Computed values

We ran r2SCAN+rVV10 on FeSe$_2$ (iron diselenide) (space group P2$_1$/c, no. 14) and found that its volume is 16.0 Å³/atom. When FeSe2 (Pnnm) is measured, the volume is 16.61 Å³/atom (diffraction). We ran r2SCAN+rVV10 on BaThO$_3$ (barium thorate) (space group Pnma, no. 62) and found that its volume is 18.1 Å³/atom. When BaThO3 (Pm-3m) is measured, the volume is 17.98 Å³/atom (diffraction). When Al5GeP4 (space group R3m) is calculated with PBEsol, the volume is 21.0 Å³/atom. When BaSrScO$_3$Cl (space group P-42$_1$m, no. 113) is calculated with r2SCAN, the volume is 18.0 Å³/atom. When Pd$_5$IrTe$_4$ (space group C2, no. 5) is calculated with r2SCAN, the volume is 21.3 Å³/atom. We ran r2SCAN0 on Sr$_8$Ca$_7$AuO$_{16}$ (space group P-1, no. 2) and found that its volume is 15.4 Å³/atom. We ran r2SCAN on Ag$_6$SnF$_{12}$ (space group R-3, no. 148) and found that its volume is 15.1 Å³/atom. We ran r2SCAN on TiRe$_2$Si$_2$ (space group I4/mmm, no. 139) and found that its volume is 13.8 Å³/atom. When TaMo$_2$C$_3$ (space group P6$_3$/mmc, no. 194) is calculated with PBEsol, the volume is 10.5 Å³/atom. We ran r2SCAN+rVV10 on CsNaSr$_2$Ru$_6$As$_6$ (space group P4mm, no. 99) and found that its volume is 21.4 Å³/atom. When rutile MgF2 (space group P42/mnm) is calculated with r2SCAN+rVV10, the volume is 10.7 Å³/atom. In the lab, it shows a volume of 10.88 Å³/atom (diffraction). We ran r2SCAN on NaLiMg$_3$W$_5$N$_{10}$ (space group Pm, no. 6) and found that its volume is 10.0 Å³/atom. When zinc blende beryllium selenide (space group F-43m, no. 216) is calculated with r2SCAN+rVV10, the volume is 17.1 Å³/atom. When alpha′-NaV$_2$O$_5$ is calculated with r2SCAN, the volume is 12.1 Å³/atom. Experiment gives NaV2O5 (Pmmn) a volume of 12.25 Å³/atom (295 K, diffraction). When Cu$_2$Pt$_2$Ru$_3$IrO$_{16}$ (space group Imm2, no. 44) is calculated with r2SCAN, the volume is 10.4 Å³/atom. We ran r2SCAN+rVV10 on In$_{14}$N$_9$ (space group I-4m2, no. 119) and found that its volume is 18.0 Å³/atom. We ran r2SCAN on Fe$_4$GaPb (space group Amm2, no. 38) and found that its volume is 16.3 Å³/atom. We ran r2SCAN on Ta$_2$ReN (space group R-3m, no. 166) and found that its volume is 13.8 Å³/atom. We ran r2SCAN+U on FeCO$_3$ (ferrous carbonate) (space group C2/c, no. 15) and found that its volume is 9.8 Å³/atom. Experiment gives FeCO3 (R-3c) a volume of 9.75 Å³/atom (diffraction). We ran r2SCAN on Nb$_2$Si$_3$As (space group Cmcm, no. 63) and found that its volume is 15.6 Å³/atom. We ran r2SCAN on Y$_3$Ga$_3$Ti$_2$O$_{12}$ (space group Ia-3d, no. 230) and found that its volume is 11.9 Å³/atom. When Mg2Zn (space group Fddd) is calculated with r2SCAN, the volume is 19.5 Å³/atom. We ran r2SCAN on InNb$_8$O$_{14}$ (space group Pbam, no. 55) and found that its volume is 12.4 Å³/atom. We ran r2SCAN on Sr7H12Br2 (space group P-6) and found that its volume is 16.7 Å³/atom. We ran r2SCAN on Yb3Ga2As2S2 (space group R-3m) and found that its volume is 22.1 Å³/atom. We ran r2SCAN on Y2HgS4 (space group Fd-3m) and found that its volume is 25.6 Å³/atom. When Y$_3$Co$_8$Ge (space group P6$_3$/mmc, no. 194) is calculated with r2SCAN, the volume is 14.8 Å³/atom. We ran r2SCAN on Rh$_2$TlAs$_2$ (space group P4/nmm, no. 129) and found that its volume is 19.1 Å³/atom. We ran r2SCAN+rVV10 on Y$_2$WO$_6$ (yttrium oxytungstate) (space group P2$_1$2$_1$2$_1$, no. 19) and found that its volume is 12.9 Å³/atom. In experiments on Y2WO6 (P212121), the volume is 12.98 Å³/atom (diffraction). We ran r2SCAN+rVV10 on FeSe (space group I-4m2) and found that its volume is 22.0 Å³/atom. Experimentally, FeSe (P4/nmm) has a volume of 19.66 Å³/atom (295 K, diffraction). We ran HSE06+D3 on InI (space group Pnma) and found that its volume is 34.4 Å³/atom. Experimentally, InI (Cmcm) has a volume of 37.35 Å³/atom (diffraction). We ran r2SCAN+rVV10 on CuNbSe2 (space group Pnnm) and found that its volume is 18.5 Å³/atom.